Crystal & Symmetry & Case & Method & Remark & Result & measured \\
\hline
α-cristobalite SiO2(101) surface with 4.9 single silanol groups per nm² & - & Hf atom (in C9H23HfN3; bonded to 3 N, and to 2 O of the surface) of the adsorbed product of the step O-Hf(NEtMe)3* + H → O-Hf(NEtMe)2(NMeCHMe)* + H2 (earlier: Hf(NEtMe)4 binds at O-H and loses NEtMe as HNEtMe), areal coverage of 0.61 per square nanometer & HSE06 ΔSCF on r²SCAN+rVV10 geometries & not checked against measurements; the product may have lower forms; less sure for a transition metal in a compound & chemical shift of the Hf 4f7/2 binding energy relative to hafnium bonded to 4 nitrogen atoms in gaseous tetrakis(ethylmethylamido)hafnium 0.46 eV & - \\
dissociation of adsorbed cyclo[CH(O)CHCHCHCHCH] into adsorbed C6H6 and O on the Rh(211) surface & - & - & optB88-vdW//rev-vdW-DF2 & not checked against measurements & ΔEr (each adsorbed species calculated separately) -1.14 eV & - \\
Ruddlesden-Popper-type Sr5Ti4O13 & - & (001) film at 0% biaxial strain, space group Ccc2, the ideal Ruddlesden-Popper cell's axes a ≤ b & DFT-PBEsol & not checked against measurements; functionals disagree on whether it's polar & average polar displacement of Ti along a 0.013 Å; average polar displacement of Ti along b 0.013 Å; average polar shift of Ti in the c direction 0.000 Å & - \\
cubic Ni-Al compound NiAl (201) & Pm-3m & unreconstructed vicinal with (100) terraces ending in Al, minimum-energy edge termination in PBEsol with chemical potentials halfway between their limits, least coordinated site 8-coordinate Al, 0.5 Al missing per repeat compared with bulk and terraces & DFT-PBEsol & not checked against measurements & E_vac − EF 4.37 eV & NiAl (CsCl structure (B2), Pm-3m): work function = 4.81 eV ((110) face, photoemission low-energy cutoff) \\
free-standing β-Ga2O3 (001) slab (C2/m phase) with 6 cation layers & - & ε∥ = +2% (biaxial), both faces clean, (hkl) in the 12.2 × 3.0 × 5.8 Å setting & r²SCAN on r²SCAN+rVV10 geometries & not checked against measurements & γ_surf (mean of both faces, relative to the equally strained crystal) 1.48 J m-2; energy relative to the bulk β (C2/m) phase without strain 315.5 meV per cation; energy of the equally strained crystal that it was cut from relative to the bulk β (C2/m) phase without strain 17.5 meV per cation; absolute value of the vacuum-level discontinuity across the film 0.01 eV & - \\
rutile SnO2 & P42/mnm & vacancy of Sn, charge -1, spin 1/2, about C1 symmetry, nucleus: Sn with 6 O at 2.01 to 2.39 Å, 2.39 Å from the atom with the most spin & DFT-HSE06 & the state is in doubt & spin-up minus spin-down electron count in the atom's Voronoi cell -0.002 electrons; atomic s spin population ρs (PAW sphere) -0.002 electrons; p-projected spin magnetization within the atom's PAW sphere -0.002 electrons; d-orbital spin population in the atom's PAW sphere 0.002 electrons; Nf↑ − Nf↓ in the atom's PAW sphere 0.001 electrons & - \\
amorphous In-Ga oxide (In:Ga = 1:1) & - & In atom (bonded to 5 O; 3.05 Å from the defect) at an O vacancy (charge 0; the missing O was bonded to 3 Ga; nearest metals Ga at 1.5 Å, Ga at 1.7 Å, Ga at 2.5 Å, In at 3.0 Å and Ga at 3.3 Å) & LAK on r²SCAN geometries & such values missed their lab check, which had only other elements; a learned potential made the glass & quadrupole coupling constant C_Q of ¹¹⁵In 262 MHz & - \\
4H polytype of SiC (P6₃mc) with tin substituted for 6.25% of its silicon atoms (3.0×10²¹ dopants per cm³) & - & neutral dopant in a periodic supercell, hexagonal site with 4 C neighbors, undoped r2SCAN lattice parameters, 3m site symmetry, without SOC & TASK on r²SCAN geometries & not checked against measurements; another form is close in energy, and other methods may prefer it & shift of the lowest split CBM level upon doping -0.080 eV; spectral weight of the lowest level formed by splitting of the conduction band edge Ec 25 %; shift of the second-lowest split CBM level upon doping 0.071 eV; spectral weight carried by the second-lowest level arising from the conduction-band-edge splitting 53 %; shift of the third-lowest component of the split CBM relative to the undoped CBM 0.308 eV; spectral weight of the third-lowest level into which the conduction band edge splits 10 % & - \\
Nb & Im-3m & Ag on Nb's site & PBEsol + defect scattering theory & - & dρ_0/dc (c → 0) 3.37 μΩ cm per at.% & - \\
cleavage of the Si–N bond of the silicon nitride cluster model Si(NH2)F2-NHSiH3 by HF in aqueous solution & - & plus 3 explicit H2O, etchant conc. 1 M, proceeding associatively & ωB97M-V/SMD//B3LYP-D4 & this method missed its lab check; ωB97M-V's Si-N barriers are far below those from measured etch rates & gas-phase electronic energy term in the Gibbs free energy barrier ΔG‡ at 25 °C -25.0 kJ mol⁻¹; implicit-solvent correction to the activation free energy at 25 °C 6.2 kJ mol⁻¹; ΔZPE term of the free-energy barrier ΔG‡ at 25 °C 4.2 kJ mol⁻¹; thermal enthalpy component of the free energy barrier at 25 °C -2.2 kJ mol⁻¹; entropic barrier −TΔS‡ at 25 °C 55.4 kJ mol⁻¹ & - \\
(10-10) face of beta-Si3N4 carrying 4.5 NH2 and 4.5 NH groups per square nanometer & - & etch step (*N)3Si(NH2) + HF(g) + HF(g) → (*N)2SiF(NH2) + *NH + HF(g) (HF breaking the Si-N back bond, with a second HF as the proton's relay), cell area 1.32 nm² & rev-vdW-DF2//r²SCAN+rVV10 & r2SCAN+rVV10 missed its lab check on barriers; a higher saddle may lie on the way; a lower adsorbed state, with the proton already passed, may exist; a lower path may exist; a proton is already shared or passed in the adsorbed state; the saddle covers only a later part of the step & reaction barrier measured from the adsorbed initial state 1.96 eV & - \\
anatase TiO2 co-doped with 1 Ba and 2 Ta on Ti sites per 8 formula units & - & minimum-energy configuration among those examined, no residual stress, sp. gr. P2, anatase parent-cell axes (a ≤ b), monodomain at constant strain and 0 K & r²SCAN+rVV10 with PBEsol's Born charges and ε∞ & this method missed its lab check & b-axis large-signal dielectric constant κ for a ±1 MV/cm field swing 35.5; induced polarization along b at 1 MV/cm (stiffer sense) 2.81 μC/cm2; stored energy density at 1 MV/cm along the b axis for the stiffer field polarity 1.37 J/cm³; b-axis polarization induced by a 1 MV/cm field of the softer polarity 3.31 μC/cm2; energy stored per unit volume in a 1 MV/cm field along the softer of the ±b directions 1.70 J/cm³ & - \\
Al3Sc & Pm-3m & free-standing 0.61 nm thick (100) film, 3 atomic layers, both faces Al-terminated, with 6 Cl atoms/nm² adsorbed in an ordered layer on the top face, 300 K, current along [011] & RPBE on rescaled r²SCAN geometries & not checked against measurements & Sharvin conductance per unit width 4.75 G₀/nm; area-normalized ballistic conductance 0.593 ×10¹⁵ S/m²; bulk-normalized ballistic conductance per area 1.06; CRTA conductivity divided by the bulk value at identical τ 0.907; G_bal/G_bal,clean along the same crystal direction 0.829 & - \\
gaseous SnS2 & - & name: tin disulfide & ωB97M-V//ωB97X-D3(BJ) & - & cation relaxation energy (E_relaxed − E_neutral geometry) -0.09 eV; energy change of the anion on relaxation from the neutral geometry -1.29 eV & - \\
TiO2 (α-PbO2 prototype, 8 f.u.) with 1 Sc-for-Ti and 1 P-for-Ti substitutions & - & most stable configuration found, fully relaxed cell, P1 symmetry & r²SCAN+rVV10 & not checked against measurements; the α-PbO2-type cell is partly reconstructed; the α-PbO2-type cell's phonons weren't tested & length of the shortest cell axis 4.590 Å; middle value of the three lattice constants 4.801 Å; largest of the lattice constants a, b and c 5.570 Å; volume per f.u. 30.68 Å3; maximum displacement from an ideal lattice site 0.58 Å & - \\
SiH on Si-terminated C54 TiSi2(111) with 17.6 preadsorbed Si atoms per nm² & - & supercell area of 1.36 nm² & rev-vdW-DF2 & the surface itself rearranges; the layer rearranges into a lower form than its reference; an adsorbed state may be short-lived; the layer has a lower arrangement that the search missed; the search may have missed a lower arrangement of the layer & shortest bond from adsorbate Si to surface Si 2.35 Å; intra-adsorbate Si–H bond length 1.50 Å & - \\
B- and P-doped silica glass with B:P:Si = 3:2:14 (simulated as Si28B6P4O75) & - & one CO molecule, most stable location in one simulation box, center-to-nearest-atom distance in undisturbed glass: 3.05 Å, shortest contact: C···B 2.91 Å & PBE0-D3(BJ) on r²SCAN+rVV10 geometries & not checked against measurements; the glass is a bond-switching model & ΔE_sol (free gas → dissolved state, negative if exothermic) -0.27 eV & - \\
Nb-O bond breaking by acid hydrolysis (H3O⁺, aqueous) in the NbO(OH)2-ONbO(OH)2 cluster model of Nb2O5 & - & 3 extra explicit H2O, [etchant] = 1 M, hydrolysis pathway & r²SCAN-D4/SMD//B3LYP-D4 & this method missed its lab check; rough, as its top isn't a saddle; the metal has fewer neighbors than in many solids, so may react far more easily than its film; the metal may hold too few waters; ωB97M-V's barriers on metals are below measured ones; forms with a further bridge, which can be much lower, were left out & Gibbs free energy barrier at 25 °C (largest rise from the reactants or any preceding minimum) 46.4 kJ mol⁻¹; log10 k (Eyring, per bond, k in s⁻¹, 25 °C, 1 M etchant) 4.7 & - \\
cyclo[C(CH2CH3)(SiH3)CHCHCHCH] ring on the Ru/Si termination of CsCl-type RuSi(110) & - & - & detailed balance with unit sticking on optB88-vdW//rev-vdW-DF2 & the same calculation in rev-vdW-DF2 missed its lab check on binding energies & common logarithm of the desorption rate coefficient k_des in s⁻¹ at 200 °C -3.1; common logarithm of the desorption rate coefficient k_des in s⁻¹ at 300 °C 0.9; common logarithm of the desorption rate coefficient k_des in s⁻¹ at 400 °C 3.7 & - \\
GeCl4 adsorbed on Si0.5Ge0.5(100)-(2×1), with one H on each dimer atom & - & coverage 0.82 per nm², intact & ωB97M-V//r²SCAN+rVV10 & not checked against measurements; one random arrangement of the alloy; at best metastable, as a reacted form is lower in r2SCAN+rVV10 & electronic adsorption energy ΔE_ads, exothermic negative -0.47 eV & - \\
gaseous HBr & - & name: hydrogen bromide & CCSD(T)//ωB97X-D3(BJ) & not checked against measurements & first adiabatic ionization energy 11.53 eV & - \\
bond scission of adsorbed MoOCl2 that gives MoOCl* and Cl* on molybdenum (111) & - & - & harmonic transition-state theory on RPBE//rev-vdW-DF2 & - & log10 of the forward rate constant in s⁻¹ at 200 °C 10.1; log10 of the forward rate constant in s⁻¹ at 300 °C 10.6; log10 of the forward rate constant in s⁻¹ at 400 °C 10.9; lg(k_rev/s⁻¹) at 300 °C, site-normalised, unit coverages 9.0 & - \\
pristine TiN(100) & - & ordered monolayer of the phosphonic acid C4H11O3P (R-PO(OH)2 → RPO3* + H2, R = butyl), 3.74 molecules/nm², 1 per cell & optB88-vdW on rev-vdW-DF2 geometries & this kind of calculation missed its lab check; such changes were mostly too negative; noisy by about 0.05 eV & change in work function after coating (Δφ) 0.65 eV & - \\
In dangling bond (backed by two As and two O) near the interface of Al2O3 on In-terminated InAs(001) & - & 1.0 Å into the InAs from interface 1, the upper cation-terminated (001) face of InAs against Al2O3, total charge 0, reaction: In• + H2 → In-H + H & RPBE & one path at one site in one model; the released atom ends up bonded, not free; may include a change elsewhere in the stack; a carrier stays in the bands, so the reacting atoms have another charge; not checked against measurements & forward activation energy 2.15 eV; energy of the transition state relative to the final state 0.55 eV; energy change of the reaction (products minus reactants) 1.60 eV & - \\
gaseous IrCl2Br⁻ & - & doublet, anion of: bromodichloroiridium & ωB97X-D3(BJ) & a ground state's spin is unsure & ZPVE 0.077 eV & - \\
gaseous tetraethyltin (SnEt4) & - & C atom (bonded to 3 H and C; one of 4 alike), isolated molecule & HSE06 ΔSCF on r²SCAN+rVV10 geometries & - & C 1s binding energy (referenced to the vacuum level, calibrated to one measured line) 290.36 eV; ΔEB(C 1s) relative to C bound to 4 H in CH4(g) -0.48 eV & - \\
tetragonal Cu-Al compound CuAl2 & I4/mcm & point defect Ta_Cu, chemical-potential range limited by precipitation of the pure elements or by vacancies forming spontaneously, without other compounds as competing phases & DFT-r2SCAN & not checked against measurements & E_sol(Ta), Cu-rich, μ_Ta = E_bulk(Ta) 2.17 eV; E_sol(Ta), Al-rich, μ_Ta = E_bulk(Ta) 1.69 eV & - \\
host O atom near the interface of a-Al2O3 on a-InGa3Zn2O8 & - & 1.6 Å into the amorphous InGa3Zn2O8 from interface 2, total charge +1, reaction: O-H → H on another O, sought towards the channel's middle & r²SCAN + transition-state theory with a kT/h prefactor & one path at one site in one model; not checked against measurements & log10 kf (kf in s⁻¹, ZPE-corrected) at 125 °C 7.3; log10 kf (kf in s⁻¹, ZPE-corrected) at 400 °C 9.8 & - \\
low-density amorphous InGaZnO4 (4.75 g/cm³) & - & O atom (bonded to 1 Ga and 2 Zn at 1.80 to 1.89 Å), quenched structure 8, no defects & DFT-r2SCAN & such values missed their lab check; a learned potential made the glass & ¹⁷O NMR quadrupolar coupling parameter C_Q 3.64 MHz; ηQ 0.26 & - \\
In-doped ZnO (P63mc, 2.78% of Zn sites substituted, 1.2×10²¹ cm⁻³) & - & regularly spaced neutral dopants, constrained to the pristine r2SCAN cell, no SO coupling & TASK on r²SCAN geometries & not checked against measurements & ratio of free-electron concentration to dopant concentration 1 & - \\
unsupported 10-cation-layer slab model of the rutile (P42/mnm) GeO2 (100) surface & - & before adsorption & one-shot HSE06 on r²SCAN+rVV10 orbitals and geometries & this method missed its lab check; the k-mesh can miss a band edge & ionisation energy I from bulk Ev (mean of top and bottom faces) 9.54 eV & - \\
gaseous AlHFCl & - & name: chlorofluorohydridoaluminium & ωB97M-V//ωB97X-D3(BJ) & not checked against measurements & electron affinity E(optimized neutral) − E(optimized anion) 0.62 eV; anion VDE 1.67 eV & - \\